First-principles data

P replacing S (P_S) in orthorhombic CdMgSSe (Pmm2, No. 25) (1/8 substitution) was studied in GGA-PBEsol, where its computed largest energy gap near the Fermi level equals 1.107 eV and its computed energy separation between the highest filled and lowest empty states equals 0.101 eV. As measured, undoped Ga2Se3 (β, Cc) has a band gap of 1.98 eV (300 K, electrical). A neutral Se monovacancy (V_Se) (site 2 of 3) in monoclinic Ga2Se3 (30-site supercell) was studied in HSE06@PBE, where its computed largest energy gap near the Fermi level equals 2.006 eV and its computed energy separation between the highest filled and lowest empty states equals 2.006 eV. monoclinic Co2GeSi (P2_1, No. 4) was studied in PBE0, where its computed largest energy gap near the Fermi level equals 0.796 eV and its computed energy separation between the highest filled and lowest empty states equals 0.796 eV. Within DFT-LDA, a neutral Li interstitial in Sn2GeSiO8 (C2) (24-atom cell) is found to have a computed largest energy gap near the Fermi level of 1.933 eV and a computed energy separation between the highest filled and lowest empty states of 0.000 eV. In the lab, undoped PbFCl (P4/nmm) shows a band gap of 5.2 eV (single crystal, reflection spectroscopy). A neutral Pb monovacancy (V_Pb) in matlockite (PbFCl) (P4/nmm, No. 129) (24-site supercell) was studied in HSE06@PBE, where its computed largest energy gap near the Fermi level equals 3.534 eV. Within HSEsol, Ti replacing Sb (Ti_Sb) in trigonal SbAlSe3 (P3m1, No. 156) (14.3% Ti doping) (remark: doubtful) is found to have a computed largest energy gap near the Fermi level of 1.377 eV, a net magnetic moment of the simulation cell (spin only) of 1 μ_B and a highest spin magnetic moment among all atomic sites of 0.856 μ_B. Within GGA-PBEsol, a neutral O monovacancy (V_O) (site 1 of 2) in rhombohedral ScAl3O6 (R3, No. 146) (40-site supercell) is found to have a computed largest energy gap near the Fermi level of 2.572 eV and a computed energy separation between the highest filled and lowest empty states of 2.572 eV. Measurements on undoped InP (F-43m) find a band gap of 1.34 eV (298 K). Hg substituting for In in zinc-blende InP (F-43m) (1 in 16) was studied in revPBE+D3(BJ), where its computed largest energy gap near the Fermi level equals 0.379 eV and its computed energy separation between the highest filled and lowest empty states equals 0.000 eV. W2SSe3 (Pmn21) was studied in DFT-LDA, where its computed largest energy gap near the Fermi level equals 0.801 eV and its computed energy separation between the highest filled and lowest empty states equals 0.801 eV. Within PBE0@PBE, In replacing Ga (In_Ga) (site 2 of 2) in trigonal GaAl2As3 (P3m1, No. 156) (1/8 substitution) is found to have a computed largest energy gap near the Fermi level of 2.183 eV and a computed energy separation between the highest filled and lowest empty states of 2.183 eV. Neutral Zn on the Mg site (Zn_Mg) (site 2 of 3) in trigonal Mg3Zn5O8 (P3m1, No. 156) (48-site supercell) was studied in PBE+D3(BJ), where its computed largest energy gap near the Fermi level equals 1.252 eV and its computed energy separation between the highest filled and lowest empty states equals 1.252 eV. Neutral Ga on the In site (Ga_In) in tetragonal InGa2AlP4 (P-4m2, No. 115) (32-site supercell) was studied in GGA-PBE, where its computed largest energy gap near the Fermi level equals 1.493 eV and its computed energy separation between the highest filled and lowest empty states equals 1.493 eV. A neutral Hf-on-Sn antisite (site 1 of 2) in HfSn3O8 (Cmmm) (24-atom cell) was studied in HSEsol, where its computed largest energy gap near the Fermi level equals 3.552 eV and its computed energy separation between the highest filled and lowest empty states equals 3.552 eV. monoclinic GeSi2O6 (C2, No. 5) was studied in PBE+D3(BJ), where its computed largest energy gap near the Fermi level equals 4.527 eV and its computed energy separation between the highest filled and lowest empty states equals 4.527 eV. Within DFT-LDA, neutral S on the Se site (S_Se) (next to 3 In) in trigonal InGa3Se2S2 (P3m1, No. 156) (32-site supercell) is found to have a computed largest energy gap near the Fermi level of 0.651 eV and a computed energy separation between the highest filled and lowest empty states of 0.651 eV. Measurements on HfO2 (phase not stated) find a band gap of 5.55 eV. anatase HfO2 (I4_1/amd, No. 141) was studied in HSE06@PBE, where its computed largest energy gap near the Fermi level equals 6.245 eV and its computed energy separation between the highest filled and lowest empty states equals 6.245 eV. Cl substituting for O (5-fold site) in BaBe3O4 (P-62c) (1 in 32) was studied in HSE, where its computed largest energy gap near the Fermi level equals 4.187 eV, its computed energy separation between the highest filled and lowest empty states equals 1.403 eV, its net magnetic moment of the simulation cell (spin only) equals 1 μ_B and its highest spin magnetic moment among all atomic sites equals 0.069 μ_B. Within PBE0, neutral Cu at an interstitial site (Cu_i) in tetragonal NiSb2O4 (P4_2/mbc, No. 135) (28-site supercell) (remark: not the ground state; doubtful: the moment doesn't fit the electron count, so bands are partly filled on this k-mesh) is found to have a computed largest energy gap near the Fermi level of 1.712 eV, a computed energy separation between the highest filled and lowest empty states of 0.000 eV, a net magnetic moment of the simulation cell (spin only) of 8 μ_B and a highest spin magnetic moment among all atomic sites of 1.721 μ_B. In experiments on undoped AgAlO2 (3-layer polytype, R-3m), the band gap is 3.2 eV (powder, diffuse reflectance). Within HSE06@PBE, a neutral O monovacancy (V_O) in delafossite AgAlO2 (R-3m, No. 166) (28-site supercell) is found to have a computed largest energy gap near the Fermi level of 1.498 eV and a computed energy separation between the highest filled and lowest empty states of 1.498 eV. Within GGA-PBEsol, a neutral Pb monovacancy (V_Pb) (site 2 of 2) in tetragonal Pb2MoWO8 (I-4, No. 82) (24-site supercell) is found to have a computed largest energy gap near the Fermi level of 1.619 eV and a computed energy separation between the highest filled and lowest empty states of 0.630 eV. Within HSE06@PBE, neutral In on the Al site (In_Al) (site 2 of 2) in orthorhombic InAl3Sb4 (Pmm2, No. 25) (32-site supercell) is found to have a computed largest energy gap near the Fermi level of 1.427 eV and a computed energy separation between the highest filled and lowest empty states of 1.427 eV. Y replacing La (Y_La) in monoclinic KLaSiS4 (P2_1/m, No. 11) (1/4 substitution) was studied in HSE06@PBE, where its computed largest energy gap near the Fermi level equals 3.793 eV and its computed energy separation between the highest filled and lowest empty states equals 3.793 eV. WMo3Se4Te4 (P3m1) was studied in HSE06@PBE, where its computed largest energy gap near the Fermi level equals 0.888 eV and its computed energy separation between the highest filled and lowest empty states equals 0.888 eV. In experiments on Mo2Se3Te (alloy, P63/mmc), the optical gap is 1.42 eV (1 layer, photoluminescence peak). A neutral Te self-interstitial (Te_i) in trigonal Mo2Se3Te (P3m1, No. 156) (24-site supercell) was studied in HSE (remark: doubtful: the cells may differ in a second way, such as a distortion that only some of them made, so their differences needn't come from the stated change), where its computed largest energy gap near the Fermi level equals 0.203 eV and its computed energy separation between the highest filled and lowest empty states equals 0.203 eV. In experiments on SnO2 (phase not stated), the band gap is 3.5 eV (approximate value, undoped n-type). Within HSEsol, anatase-type SnO2 is found to have a computed largest energy gap near the Fermi level of 3.100 eV and a computed energy separation between the highest filled and lowest empty states of 3.100 eV. Ge replacing P (Ge_P) (site 2 of 2) in triclinic CsZnBP2O8 (P-1, No. 2) (1/4 substitution) was studied in DFT-LDA, where its computed largest energy gap near the Fermi level equals 4.763 eV and its computed energy separation between the highest filled and lowest empty states equals 0.000 eV. Measurements on undoped InGaS3 (P61) find a band gap of 2.73 eV (imaging spectroscopic ellipsometry). Neutral Li at an interstitial site (Li_i) in rhombohedral InGaS3 (R32, No. 155) (30-site supercell) was studied in PW91, where its computed largest energy gap near the Fermi level equals 0.267 eV and its computed energy separation between the highest filled and lowest empty states equals 0.000 eV. Ti substituting for Al (next to 4 P) in Al2PAs (P-4m2) (1 in 16) was studied in HSE (remark: doubtful), where its computed largest energy gap near the Fermi level equals 1.622 eV. Br substituting for I in a sheet of ZnI2 (1 in 24) was studied in GGA-PBEsol, where its computed largest energy gap near the Fermi level equals 2.764 eV and its computed energy separation between the highest filled and lowest empty states equals 2.764 eV. Within r²SCAN, Ga replacing Mn (Ga_Mn) in rhodochrosite (MnCO3) (R-3c, No. 167) (1/8 substitution) is found to have a computed largest energy gap near the Fermi level of 1.338 eV and a computed energy separation between the highest filled and lowest empty states of 0.532 eV. Within GGA-PBEsol, a neutral O self-interstitial (O_i) in tetragonal GeSiO4 (P-42_1m, No. 113) (24-site supercell) is found to have a computed largest energy gap near the Fermi level of 2.889 eV and a computed energy separation between the highest filled and lowest empty states of 2.889 eV. When undoped LiInTe2 (chalcopyrite, I-42d) is measured, the band gap is 1.46 eV. Pb replacing Li (Pb_Li) in chalcopyrite LiInTe2 (1/8 substitution) was studied in GGA-PBEsol, where its computed largest energy gap near the Fermi level equals 0.743 eV and its computed energy separation between the highest filled and lowest empty states equals 0.000 eV.